Calculated properties

wurtzite mercuric telluride
functional: Stillinger-Weber (force field)
bulk modulus: 42 GPa
experimental value: HgTe (F-43m): bulk modulus 42.3 GPa

MgNiGa5 (space group P4/mmm)
functional: SevenNet-0 (machine-learned potential)
bulk modulus: 64 GPa

monoclinic Sn3Mg2O8 (space group C2/m, #12)
functional: SevenNet-l3i5 (machine-learned potential)
bulk modulus: 112 GPa

orthorhombic Ir2MgO6 (space group Cmmm, #65)
functional: MACE-MPA-0 (machine-learned potential)
bulk modulus: 174 GPa

Sc2Ir3PdSi4 (space group P-4m2), on the lattice of La2Ir3PdSi4
functional: r2SCAN meta-GGA
bulk modulus: 99 GPa

orthorhombic Cu2Rh (space group Cmcm, #63)
functional: DFT (PBEsol)
bulk modulus: 200 GPa

tetragonal ordered Ti0.8Zr0.2Fe (space group P4/mmm, #123), at 6 GPa
functional: PET-OMat-S (machine-learned potential)
bulk modulus: 201 GPa

cubic CoFeTaTi (space group F-43m, #216)
functional: DFT (PBEsol)
bulk modulus: 214 GPa

rhombohedral Al3Zn3Ag2 (space group R32, #155)
functional: r2SCAN meta-GGA
bulk modulus: 96 GPa

tetragonal AlAgMg2Te4 (space group I-42m, #121)
functional: PET-OMAD-S (machine-learned potential)
bulk modulus: 40 GPa

tetragonal Ni4Pd3Fe (space group I4/mmm, #139)
functional: r2SCAN meta-GGA
bulk modulus: 196 GPa

monoclinic Hg4ZnBeS2Se4 (space group Cm, #8)
functional: PET-OMat-S (machine-learned potential)
bulk modulus: 51 GPa

hexagonal CoIrNb (space group P63/mmc, #194)
functional: HSE06 hybrid DFT
bulk modulus: 300 GPa

NbAs2 (space group C2/m), started as C2
functional: DFT (PBEsol)
bulk modulus: 140 GPa

hexagonal Cu2Ge3 (space group P63/mmc, #194)
functional: r2SCAN meta-GGA
bulk modulus: 99 GPa

monoclinic GdO2 (space group C2/m, #12)
functional: DFT (PBEsol)
bulk modulus: 149 GPa

monoclinic HfW2S5Te (space group Cm, #8)
functional: PET-MAD-S 1.6+D3(BJ) (machine-learned potential)
bulk modulus: 40 GPa

tetragonal SnIn2F4 (space group I4/mmm, #139)
functional: DFT-LDA
bulk modulus: 40 GPa

MoPt5 (space group P-62m)
functional: EAM (force field)
bulk modulus: 241 GPa

Zr2Cu3AgGe4 (space group C222)
functional: PET-OMAD-S (machine-learned potential)
bulk modulus: 123 GPa

TiFe4In (space group F-43m)
functional: PET-OMat-S (machine-learned potential)
bulk modulus: 102 GPa

hexagonal CeK2F6 (space group P-62m, #189)
functional: PET-OMat-S (machine-learned potential)
bulk modulus: 43 GPa

tetragonal TiRu4W3 (space group I4/mmm, #139)
functional: DFT (PBEsol)
bulk modulus: 298 GPa

rhombohedral VMn3Ag3Se8 (space group R-3m, #166)
functional: r2SCAN meta-GGA
bulk modulus: 62 GPa

WNi7 (space group Fm-3m)
functional: DFT (PBEsol)
remark: doubtful
bulk modulus: 245 GPa

Ti3ZrRu4 (space group C2/m)
functional: DFT (PBEsol)
bulk modulus: 221 GPa

rhombohedral Mo3Se4 (space group R-3m, #166)
functional: rVV10
remark: not the ground state
bulk modulus: 53 GPa

rhombohedral ordered Cd0.2Hg0.6Zn0.2Te (space group R3m, #160)
functional: MACE-MPA-0+D3(BJ) (machine-learned potential)
bulk modulus: 41 GPa

LaYSbP (space group R3m)
functional: DFT (PBEsol)
bulk modulus: 72 GPa

orthorhombic AlIn5Sb6 (space group C222, #21)
functional: PET-MAD-S 1.6 (machine-learned potential)
bulk modulus: 44 GPa

D1a Ni4W
functional: MACE-MPA-0 (machine-learned potential)
bulk modulus: 228 GPa

trigonal GaFeVC (space group P-3m1, #164)
functional: MACE-MPA-0 (machine-learned potential)
bulk modulus: 168 GPa